{"compound": "beta-Si3N4", "system": "under uniaxial strain of +1.6% in the [0001] direction", "experiment": "unstrained Si3N4 (amorphous): band gap 5.0 eV (298 K)", "method": "HSE06@PBE", "calculated Eg [eV]": 5.4}
{"compound": "BaCdFeH6", "space_group": "F-43m", "method": "HSE06", "calculated Eg [eV]": 3.0}
{"compound": "AlGa3O6", "space_group": "Cm", "experiment": "Al0.5Ga1.5O3 (alloy, monoclinic beta, C2/m): band gap 5.15 eV (film, XPS energy loss onset)", "method": "GW (G0W0 from PBE)", "calculated Eg [eV]": 4.8}
{"compound": "tetragonal PbTiO3", "method": "GW (G0W0 from PBE)", "calculated Eg [eV]": 3.5}
{"compound": "RbCl", "space_group": "Pm-3m", "system": "+0.5% biaxial strain in the (110) plane", "experiment": "unstrained RbCl (Fm-3m): band gap 8.3 eV", "method": "HSE06@PBE", "calculated Eg [eV]": 6.4}
{"compound": "GeSn", "space_group": "Fm-3m", "method": "rSCAN", "calculated Eg [eV]": 0.0}
{"compound": "SnSiO4", "space_group": "Cmmm", "method": "HSE06", "calculated Eg [eV]": 3.7}
{"compound": "Mn5CdS", "space_group": "P4/mmm", "method": "LDA", "calculated Eg [eV]": 0.0}
{"compound": "TaInPBr", "system": "atomically thin sheet", "method": "HSE03", "remark": "doubtful: the step to a band edge, which was taken from another method's bands, may not hold here", "calculated Eg [eV]": 0.0}
{"compound": "Sb4Se3Te3", "space_group": "P-1", "experiment": "Sb2Se1.5Te1.5 (alloy): optical gap 0.09 eV (optical properties)", "method": "LDA", "calculated Eg [eV]": 0.0}
{"compound": "Sn3MoSe6Te2", "space_group": "Pm", "method": "HSEsol", "calculated Eg [eV]": 0.0}
{"compound": "SnGe5", "space_group": "I-4m2", "method": "PBE", "calculated Eg [eV]": 0.0}